NaHClBr (Cm) | PET-OMAD-S (machine-learned potential) | bulk modulus: 13 GPa
Ta₂Nb₃Mo (Amm2, orthorhombic) | PET-OMAD-S (machine-learned potential) | bulk modulus: 170 GPa
Sc4S5Se (C2/m) | PBEsol | bulk modulus: 53 GPa
In₃PAs₂ (P3̄m1, trigonal) | PBEsol | bulk modulus: 75 GPa
LiGaS₂ (I4̄2d, tetragonal) | WC | bulk modulus: 45 GPa
Cd₂PbGeP₄ (I4̄, tetragonal) | LDA | bulk modulus: 71 GPa
MgScIr₄Ga₂ (P4/mmm, tetragonal) | MACE-MPA-0 (machine-learned potential) | bulk modulus: 206 GPa
SrSiO₃ (Pna2₁, orthorhombic) | MACE-MPA-0 (machine-learned potential) | bulk modulus: 65 GPa [experimental value: SrSiO3 (Pm-3m): bulk modulus 211 GPa (diamond-anvil cell P-V data)]